{"formula": "zinc-blende SiGe", "sg": "F-43m", "case": "+1% uniaxial strain along [111]", "xc": "GGA-PBEsol", "atomic volume [A^3/atom]": 22}
{"formula": "Sr3GeTe", "sg": "P3m1, no. 156", "xc": "HSE06@PBE", "calculated Eg [eV]": 1.0}
{"formula": "ordered Zr0.5Ti0.5N", "sg": "P-3m1, no. 164", "xc": "LDA (VWN)", "calculated Eg [eV]": 0.0}
{"formula": "BiAgSe2", "sg": "P3m1, no. 156", "xc": "GGA-PBEsol", "atomic volume [A^3/atom]": 30, "experimental value": "BiAgSe2 (R-3m): volume = 24.77 Å³/atom (diffraction)"}
{"formula": "Sn2CaBaO6", "sg": "P4/mmm, no. 123", "xc": "mBJ", "average electron effective mass [m0]": 0.25}
{"formula": "Zn3CdSeTe3", "sg": "Pmm2, no. 25", "xc": "RPBE", "formation enthalpy [eV per atom]": -0.5}
{"formula": "AgSbSe2", "sg": "P4/mmm, no. 123", "case": "-0.75% uniaxial deformation along [110]", "xc": "GGA-PBEsol", "D(E) averaged from about 0.2 eV below to about 0.2 eV above EF [states/eV per atom]": 0.280, "mean magnitude of the group velocity on the Fermi surface [10⁵ m/s]": 4.382, "strain energy [meV per atom]": 0.572, "σ_uniaxial (tensile > 0) [GPa]": -0.927}
{"formula": "CoAg2Cu", "sg": "P-6m2", "xc": "GGA-PBE", "atomic volume [A^3/atom]": 15}